[DFT (PBEsol)] Cr3WSb4 (space group P2/m): V/N = 19.7 Å³/atom
[SevenNet-l3i5+D3(BJ) (machine-learned potential)] CSiO4 (space group #69), at a pressure of 6 GPa: V/N = 13.4 Å³/atom
[HSEsol] Cd2PCl, free-standing 2D crystal, in-plane uniaxial ε = +0.8%, ⊥ shortest lattice translation: calculated band-gap energy = 0.63 eV
[PBE+D3(BJ)] 3R-MoSSe, ε_[11-20] = -2%, uniaxial: calculated band-gap energy = 0.68 eV [observed: MoSSe (P3m1): optical gap 1.78 eV (film, 1 layer, 0 K, photoluminescence of the neutral exciton)]
[DFT-LDA] VSe (space group #225), initialized in the R-3m phase (remark: not the ground state): density of electronic states g(E) within roughly 0.2 eV on either side of the Fermi level = 1.606 states/eV per atom, ⟨vF⟩ = 1.967 10⁵ m/s, degree of spin polarisation around EF = 83.23 %, largest single-site spin moment (m_max) = 2.637 μ_B
[r2SCAN+rVV10] SrSc2B2O7 (space group #155), using the BaSc2B2O7 cell parameters (remark: doubtful): directionally averaged hole effective mass (harmonic mean) = 5.552 m0
[DFT (PBEsol)] tetragonal LiH2N: V/N = 7.7 Å³/atom [observed: volume 8.13 Å³/atom (diffraction)]
[PW91] CsMn2P2 (space group #139), -1.6% (001) biaxial strain: V/N = 21.1 Å³/atom [observed: unstrained CsMn2P2 (I4/mmm): volume 23.87 Å³/atom (diffraction)]
[r2SCAN meta-GGA] Hf4CN3 (space group #221), +0.5% (001) biaxial strain: volumetric mass density = 13.51 g/cc, nearest-neighbor distance averaged over all atoms = 2.266 angstrom, minimum first-shell distance around N = 2.266 angstrom, longest N bond length in the first coordination shell = 2.282 angstrom, ε⊥ (normal to the (001) plane) = -0.205 %
[DFT (PBEsol)] bcc Nb, at a pressure of 8 GPa: a = 3.224 angstrom, volumetric mass density = 9.207 g/cc, nearest-neighbor distance averaged over all atoms = 2.792 angstrom, minimum first-shell distance around Nb = 2.792 angstrom, longest Nb bond length in the first coordination shell = 2.792 angstrom, relative volume change = -3.870 % [observed: Nb (Im-3m) at ambient pressure: a = 3.294 Å; Nb (bc cubic, Im-3m) at ambient pressure: density 8.57 g/cm³ (293 K)]
[rSCAN] Sn6SSe2Te3 (space group #12) (remark: doubtful: it includes the strain energy of another functional's geometry): formation enthalpy = -0.32 eV/atom
[DFT (PBE)] VTaNbC3 (space group C2/m), C2/m order with 56% unlike pairs: density of electronic states g(E) within roughly 0.4 eV on either side of the Fermi level = 0.440 states/eV per atom
[DFT (PBE)] HfGeSi2O8 (space group #119), -1.6% (001) biaxial strain: energy difference ΔE with respect to the unstrained lattice = 5.233 meV/atom, half-trace of the in-plane stress tensor (compression negative) = -5.144 GPa
[HSE06 hybrid DFT] cubic ZrO2: calculated band-gap energy = 5.09 eV [observed: band gap 5.8 eV (cubic fluorite, indirect)]
[HSE06@PBE] SnGeSi2O8 (space group P3), at 4 GPa: calculated direct band gap = 5.015 eV
[PET-OMat-S+D3(BJ) (machine-learned potential)] MgSiN2 (space group #160): V/N = 10.8 Å³/atom
[revPBE] quartz (SiO2) (space group #154): formation enthalpy = -2.65 eV/atom [observed: formation enthalpy -3.147 eV/atom (298 K, Kubaschewski thermochemical tables)]
[DFT-LDA] Cu2ZnSnO4 (space group #164), at a pressure of 2 GPa: net magnetization = 0.06 μ_B/atom
[DFT-LDA] ordered PbZr0.5Ti0.5O3 (space group #25), -1.2% (010) biaxial strain (remark: doubtful): electron band mass = 0.84 m0
[DFT (PBEsol)] ordered LuSc0.5In0.5N2 (space group #119), -2.25% (110) biaxial strain: a = 4.628 angstrom, lattice parameter c = 9.058 angstrom, volumetric mass density = 9.691 g/cc, nearest-neighbor distance averaged over all atoms = 2.243 angstrom, minimum first-shell distance around Sc = 2.208 angstrom, longest Sc bond length in the first coordination shell = 2.314 angstrom
[PET-OMat-S (machine-learned potential)] CaGe4S5 (space group #139): lowest ω_opt(Γ) (< 0 if imaginary) = -126.9 cm-1
[DFT (PBEsol)] Na2BaNI (space group P4/mmm): formation enthalpy = -0.62 eV/atom
[PBE+D3(BJ)] GaAl2B3N6 (space group #38): electron band mass = 0.48 m0
[DFT (PBEsol)] NaC (space group #142): elastic constant C33 = 56.39 GPa, elastic constant C44 = 12.78 GPa, VRH Poisson's ratio = 0.283, vL (polycrystal) = 5.609 km/s, transverse elastic wave velocity in the polycrystal = 3.085 km/s, Debye temperature from elastic constants = 393.4 K
[PET-OMat-S (machine-learned potential)] Ga2AlNP2 (space group #44): Debye temperature from elastic constants = 503.7 K
[DFT (PBE)] Li5TaO5 (space group #12), ε_[100] = -0.75%, uniaxial: longest O bond length in the first coordination shell = 2.127 angstrom, ⟨ε⊥⟩ = 0.126 %
[DFT (PBE)] VTiCN (space group #123), ε_[001] = +1%, uniaxial: density of electronic states g(E) within roughly 0.2 eV on either side of the Fermi level = 0.540 states/eV per atom, ⟨vF⟩ = 4.859 10⁵ m/s
[DFT (PBEsol)] ordered Zr0.5Ti0.5Si (space group #47), at a pressure of 8 GPa: density of electronic states g(E) within roughly 0.2 eV on either side of the Fermi level = 0.489 states/eV per atom, ⟨vF⟩ = 5.100 10⁵ m/s
[PET-OMat-S (machine-learned potential)] RbCuAlN2 (space group #115): V/N = 17.0 Å³/atom
[DFT (PBE)] Pb2WO5 (space group #62): formation enthalpy = -1.69 eV/atom
[DFT (PBEsol)] Li2Cr3TeO8 (space group #166), +2.25% (10-10) biaxial strain: net magnetization = 0.57 μ_B/atom
[DFT (PBEsol)] CaMgAsI (space group #25), +2% (001) biaxial strain: energy difference ΔE with respect to the unstrained lattice = 2.358 meV/atom, half-trace of the in-plane stress tensor (compression negative) = 0.526 GPa